* CuPt-ordered Ga2PAs (R3m), (11-20) surface, 3.9 Å film: HSE06@PBE ionization potential 5.8 eV
* BiSbSeTe2, sheet: vdW-DF2 ionization potential 5.3 eV
* SrH2, (111) film, about 10 Å thick: DFT (r2SCAN) ionization potential 4.4 eV
* MgHf₂N₃I (P4/mmm), (110)-oriented surface, 4.5 Å thick: DFT (PBE) ionization potential 4.8 eV
* rhombohedral Sb2Se3 (R-3m), sheet, 3 layers: rev-vdW-DF2 ionization potential 5.3 eV [experiment: Sb2Se3 (orthorhombic, Pbnm setting, Pnma): ionisation energy 5.13 eV ((100) face, XPS valence band edge and secondary electron cut-off)]
* Cd₂PCl (P3m1), (112̄0)-oriented surface, 6.4 Å thick: DFT-LDA ionization potential 5.6 eV
* 1T-hafnium disulphide, 2D form, 1 ML: DFT-LDA ionization potential 6.4 eV
* CdBiS₂Br (C2/m), (100)-oriented surface, 13.2 Å thick: DFT-LDA ionization potential 5.3 eV